optB88-vdW gives zinc-blende gallium nitride a GH of 96.46 GPa, an E_Hill of 241.3 GPa, an elastic tensor component C11 of 236.6 GPa, an elastic tensor component C12 of 123.9 GPa, an elastic tensor component C44 of 138.3 GPa and a Poisson's ratio (Hill) of 0.251. In the lab, it shows a C11 of 285 GPa (4.7 K, picosecond acoustics). In the lab, GaN (F-43m) shows a Young's modulus of 293 GPa (film, Berkovich nanoindentation), a C12 of 149 GPa (film, 515 nm, 295 K, surface Brillouin scattering) and a C44 of 157.7 GPa (film, 515 nm, 295 K, surface Brillouin scattering). In the lab, GaN (P63mc) shows a shear modulus of 120 GPa (isotropic average) and a Poisson's ratio of 0.23 (biaxial strain, survey of literature data, x-ray lattice strain).
HSE06@PBE gives a neutral S-on-Cd antisite in alpha-cadmium sulphate in Pmn2_1 (cell size N_atoms = 24) a computed E_gap (HOMO-LUMO) of 2.002 eV, a total spin moment per cell of 2 Bohr magnetons and a largest single-site spin moment (m_max) of 0.875 Bohr magnetons.
PET-OMat-S (machine-learned potential) predicts that a neutral C vacancy (site 3 of 5) in SnSi4C5 in P3m1 (30-atom cell, from the pure elements) has a defect formation enthalpy ΔHf of -0.60 eV.
r²SCAN+D3(BJ)-ATM predicts that monoclinic O7 Sc1 Si2 Y1 in C2 has a computed maximum gap around the Fermi energy of 5.293 eV and a computed E_gap (HOMO-LUMO) of 5.293 eV.
GGA-PBE gives rhombohedral ordered AlP0.2As0.8 in R3m an a-axis length of 4.024 Å and a cell parameter along the c axis of 49.28 Å.
r²SCAN predicts that monoclinic ordered Sn0.75Si0.25O2 in C2 has a conduction-band effective mass of 0.31 m₀.
GGA-PBE predicts that cubic Cd2 Mg1 Pr1 in Fm-3m has a magnetization M of 0.60 μB per atom.
MACE-MPA-0 (machine-learned potential) predicts that Te substituting for Sb in In4PAs2Sb in R3m (1 in 4) has a substitutional energy of -0.34 eV.
GGA-PBEsol predicts that face-centered cubic platinum has a DOS within ~0.4 eV of EF of 1.483 states/eV per atom.
DFT-LDA gives a cubic Al3 Co1(111) slab in Pm-3m (8.6 Å slab) a mean NN distance of 2.530 Å, a slab thickness between the outermost nuclei of 6.685 Å and a shortest interatomic distance d_min of 2.468 Å.
GGA-PBEsol gives a trigonal ordered In0.5Ga0.5As(11-20) slab in P3m1 (8.4 Å slab) a computed band gap of 1.11 eV. In experiments on In0.5Ga0.5As (alloy, F-43m), the band gap is 0.72 eV (polycrystal, 300 K, direct, n = 5e16 to 2.5e18 cm-3, photoconductivity).
GGA-PBE gives orthorhombic ordered Mg0.25Cd0.25Zn0.5O in Amm2 an a-axis length of 3.355 Å, a lattice parameter b of 7.994 Å and a cell parameter along the c axis of 8.369 Å.
PBE+D3(BJ) predicts that the neutral In vacancy (site 1 of 4) in trigonal ordered InTe0.5Se0.25S0.25 in P3m1 (cell size N_atoms = 32) (remark: doubtful: the moment doesn't fit the electron count, so bands are partly filled on this k-mesh) has a total spin moment per cell of 0.557 Bohr magnetons and a largest single-site spin moment (m_max) of 0.035 Bohr magnetons.
GGA-PBEsol gives the (010) surface of Ga3Sb2P in Imm2 (6.2 Å film) a computed band gap of 0.00 eV.
RPBE gives Rb4CaCd3Cl12 in Im-3m a conduction-band effective mass of 0.36 m₀.
GGA-PBE predicts that the (11-20) surface of InGaPAs in R3m (6.2 Å film) has an electron affinity χ of 4.57 eV.